Simulation summary

* MnCo in Pmma: PET-OMat-S (machine-learned potential) (remark: without LO-TO splitting) top optical phonon 293 cm-1
* V4Ni in C2/m, -3% biaxial strain in the (001) plane: PET-OMat-S (machine-learned potential) (remark: without LO-TO splitting) top optical phonon 308 cm-1
* Ti2WCu in P4/mmm, no. 123: EAM (force field) (remark: doubtful: it relaxed to a cell whose proportions differ from the given one's by over 8%; without LO-TO splitting) top optical phonon 255 cm-1
* AlBN2 in Pmc21: r²SCAN (remark: without LO-TO splitting) top optical phonon 1014 cm-1
* YLaInSn in F-43m, no. 216, on the lattice of CaLaInSn: PET-OMat-S (machine-learned potential) (remark: without LO-TO splitting) top optical phonon 107 cm-1
* Hf4InSnN2 in P-6m2, no. 187: GGA-PBEsol (remark: without LO-TO splitting) top optical phonon 538 cm-1
* ordered Al0.75In0.25As in P-43m, no. 215: GGA-PBEsol (remark: without LO-TO splitting) top optical phonon 360 cm-1
* ordered Sr0.5Ca0.5O in I41/amd, no. 141, +3% uniaxial strain along [110]: r2SCAN+D3(BJ)-ATM (remark: without LO-TO splitting) top optical phonon 368 cm-1
* HfIr2Si2 in I4/mmm, no. 139: MACE-MPA-0 (machine-learned potential) (remark: without LO-TO splitting) top optical phonon 531 cm-1
* Lu2FeZnO6 in R-3, no. 148: GGA-PBEsol (remark: without LO-TO splitting) top optical phonon 677 cm-1
* Li2SnGeSe3S in Cm, no. 8, -1.6% biaxial strain in the (100) plane: r²SCAN (remark: without LO-TO splitting) top optical phonon 366 cm-1
* CuSn5 in Cmmm, no. 65, on the lattice of AgSn5: PET-OMat-S (machine-learned potential) (remark: without LO-TO splitting) top optical phonon 100 cm-1
* ordered RuGe0.5Sn0.5 in P4/mmm, no. 123: HSE (remark: without LO-TO splitting) top optical phonon 262 cm-1
* Cd3Sb2 in P-3m1, no. 164: PET-MAD-S 1.6 (machine-learned potential) (remark: without LO-TO splitting) top optical phonon 123 cm-1
* Ba2TaS2Se2 in I4/mmm, no. 139: GGA-PBEsol (remark: without LO-TO splitting) top optical phonon 389 cm-1
* AlSiCN in P3m1, no. 156, +1.2% biaxial strain in the (0001) plane: GGA-PBEsol (remark: without LO-TO splitting) top optical phonon 766 cm-1
* Ca2Mg2AsS2Cl in Imm2: PET-MAD-S 1.6 (machine-learned potential) (remark: without LO-TO splitting) top optical phonon 319 cm-1
* NbSnSSe3 in P3m1, no. 156: optB88-vdW (remark: without LO-TO splitting) top optical phonon 307 cm-1
* Si2CN4 in Aea2, no. 41, +0.5% biaxial strain in the (001) plane: GGA-PBEsol (remark: without LO-TO splitting) top optical phonon 2290 cm-1
* Rb3AgI4 in Cmmm, no. 65, on the lattice of Rb3InI4: GGA-PBEsol (remark: without LO-TO splitting) top optical phonon 148 cm-1
* Ti4RuCu3 in P4mm, no. 99: GGA-PBEsol (remark: without LO-TO splitting) top optical phonon 296 cm-1
* β-PbO2 in P42/mnm, no. 136, +2.4% biaxial strain in the (100) plane, other dimensions held: vdW-DF3-opt1 (remark: without LO-TO splitting) top optical phonon 555 cm-1; vs expt.: unstrained PbO2 (P42/mnm): highest zone-centre phonon = 653 cm⁻¹ (Raman)
* Ga3BP3Sb in Amm2: GGA-PBEsol (remark: without LO-TO splitting) top optical phonon 619 cm-1
* Zr2WN3 in Immm, no. 71: MACE-MPA-0 (machine-learned potential) (remark: without LO-TO splitting) top optical phonon 445 cm-1
* Al5N2P2As in Imm2, no. 44: r2SCAN+D4 (remark: without LO-TO splitting) top optical phonon 608 cm-1
* GaAl4N2P3 in I-4m2, +0.8% biaxial strain in the (001) plane: GGA-PBEsol (remark: without LO-TO splitting) top optical phonon 572 cm-1
* Cd2HgBeS4 in R3m, no. 160: PET-OMat-S (machine-learned potential) (remark: without LO-TO splitting) top optical phonon 596 cm-1
* Na2TlPSe4 in I-42m, no. 121: HSE12s (remark: without LO-TO splitting) top optical phonon 443 cm-1
* LaScS2 in P4/mmm, no. 123: SOGGA11 (remark: without LO-TO splitting) top optical phonon 385 cm-1
* K4AuBr2Cl in P2/m, on the lattice of Rb4AuBr2Cl: GGA-PBEsol (remark: without LO-TO splitting) top optical phonon 127 cm-1
* Ag2Se in P-3m1, no. 164: r²SCAN (remark: without LO-TO splitting) top optical phonon 108 cm-1
* Ga4N3As in P3m1, no. 156, -3% uniaxial strain along [1-100]: r²SCAN (remark: without LO-TO splitting) top optical phonon 652 cm-1